At the LDA level, Ti2SiAsTe2 (P-4m2) (remark: without LO-TO splitting) shows a highest Γ-point phonon frequency of 355 cm-1.

According to PBEsol, Rb$_3$TaSeTe$_3$ (Cmc2$_1$) (ordered, space group Cm, 40% unlike pairs) has a V/N of 40 Å³ per atom.

At the PET-OMat-S (machine-learned potential) level, IrAg$_2$CuAl$_4$ (P3m1) (remark: without LO-TO splitting) shows a highest Γ-point phonon frequency of 363 cm-1.

At the HSE06+BSE level, LuAlH$_6$ (R-3m) shows a RI at 589 nm (incl. excitons) of 2.844.

At the rev-vdW-DF2 level, HfZr2S5Te (P1) (P1 order with 67% unlike pairs) shows a V/N of 24 Å³ per atom.

At the r²SCAN level, Mg3La2LuN3O3 (C2/m) shows a mass density of 5.948 g/cc, a mean nearest-neighbor separation of 2.120 Å, a length of lattice vector a of 10.81 Å, a b-axis lattice constant of 4.769 Å, a cell length c of 6.765 Å and an interaxial angle β in the conventional cell of 99.57 deg.

At the PET-OMat-S (machine-learned potential) level, Co$_2$Pd$_2$Cu (I4mm) shows a second-order elastic constant C$_{44}$ of 95.12 GPa, a polycrystalline Poisson's ratio ν (Hill average) of 0.329, a polycrystalline longitudinal elastic wave velocity v$_l$ of 4.995 km s⁻¹, a polycrystalline shear wave velocity of 2.521 km s⁻¹ and a Debye temperature derived from elastic moduli of 358.8 K.

At the r2SCAN+SOC level, β-Zr (Im-3m) shows a V/N of 23 Å³ per atom. Measurements on it find a volume of 23.72 Å³/atom (diffraction).

At the r2SCAN+D3(BJ) level, SnF$_2$O$_3$S$_2$ (P3$_1$21) shows a length of lattice vector a of 5.719 Å, a cell length c of 12.87 Å, a mass density of 3.674 g/cc and a mean nearest-neighbor separation of 1.705 Å.

At the PBEsol level, Sr2CoOsO6 (I4/m) shows a second-order elastic constant C$_{13}$ of 142.7 GPa, a second-order elastic constant C$_{33}$ of 222.1 GPa, a second-order elastic constant C$_{44}$ of 13.51 GPa, a largest on-site spin moment of 2.579 Bohr magnetons, a polycrystalline Poisson's ratio ν (Hill average) of 0.410 and a polycrystalline longitudinal elastic wave velocity v$_l$ of 5.237 km s⁻¹.

At the HSE06 level, Hg3S2Se (I-4m2) shows a calculated band gap of 0.2 eV.

According to PBEsol+DMFT, RuCoNi2 (Imm2) has a largest long-lived d-shell local moment in the paramagnetic state of 0.778 Bohr magnetons, a highest instantaneous on-site magnetic moment of the d electrons of 1.624 Bohr magnetons and a mass enhancement m*/m of 1.968.

According to PET-OMat-S (machine-learned potential), PtCuF$_4$ (Immm) (uniaxial strain ε = -1.5% along [100]) has a V/N of 14 Å³ per atom.

According to r²SCAN, Li$_2$CdSiS$_2$Se$_2$ (Pm) has an orientationally averaged effective hole mass (harmonic average) of 0.840 m₀, a median optical excitation energy of 6.715 eV and an energy relative to the Fmm2 ordering of 1.243 meV per atom.

At the OFR2 level, Cd$_4$ZnSTe$_4$ (R3m) shows an effective mass of electrons of 0.09 m₀.

According to PBEsol, Mg6WO8 (Fm-3m) has a B$_0$ of 137 GPa.